Computed values

crystal, space group, system, functional, remark, result, lab value
Ta₄Mo, "I4/mmm, no. 139", -, DFT (LDA), -, DOS near E_F (about ±0.2 eV) 1.163 states/eV per atom, -
Rh₂ZnSn₄(101̄1) surface, "R3̄m, no. 166", 7.4 Å thick, HSE12s, -, DOS near E_F (about ±0.2 eV) 0.416 states/eV per atom, -
HfIr2Zn, Fm-3m, "(110) surface, 4.4 Å film", DFT-PBEsol, doubtful, DOS near E_F (about ±0.2 eV) 0.549 states/eV per atom, -
MnPd3Ga2, P4/mmm, "(110) surface, 4.4 Å film", DFT (r2SCAN), -, DOS near E_F (about ±0.2 eV) 0.480 states/eV per atom; largest atomic spin magnetic moment 4.344 μB, -
LaRhSn, "P6̄2m, no. 189", -, DFT-PBEsol, -, DOS near E_F (about ±0.2 eV) 0.720 states/eV per atom, -
AuSn₃Sb(010) surface, "P2₁/c, no. 14", 4.5 Å thick, hybrid DFT (HSE06), doubtful, DOS near E_F (about ±0.2 eV) 0.248 states/eV per atom, -
Ti2Cr2C3, R-3m, "(10-11) surface, 10.1 Å film", DFT (r2SCAN), -, DOS near E_F (about ±0.2 eV) 0.525 states/eV per atom; degree of spin polarisation around E_F 17.22 %; largest atomic spin magnetic moment 1.791 μB, -
BaSrMgIn(110) surface, "F4̄3m, no. 216", 8.8 Å thick, DFT (r2SCAN), doubtful, DOS near E_F (about ±0.2 eV) 0.879 states/eV per atom, -
PrAlGe, I41md, -, DFT (r2SCAN), -, DOS near E_F (about ±0.2 eV) 1.032 states/eV per atom; degree of spin polarisation around E_F 73.38 %; largest atomic spin magnetic moment 2.018 μB, "ordered moment = 2.29 μB (for Pr, at 1.6 K, by neutron diffraction, on a powder)"
1T-palladium diselenide(112̄0) surface, -, 9.4 Å thick, DFT-PBEsol, -, DOS near E_F (about ±0.2 eV) 0.298 states/eV per atom, -
LaPt, -, "(110) slab, thickness ≈ 13 Å, Sm substituted for the outermost La", DFT-PBEsol, -, DOS near E_F (about ±0.2 eV) 2.210 states/eV per atom; degree of spin polarisation around E_F 76.27 %; largest atomic spin magnetic moment 5.587 μB, -
Sr₆RhSb₂, -, "(101̄0) slab, thickness ≈ 8 Å, indices referred to the ordered cell", HISS+SOC, -, DOS near E_F (about ±0.2 eV) 0.472 states/eV per atom, -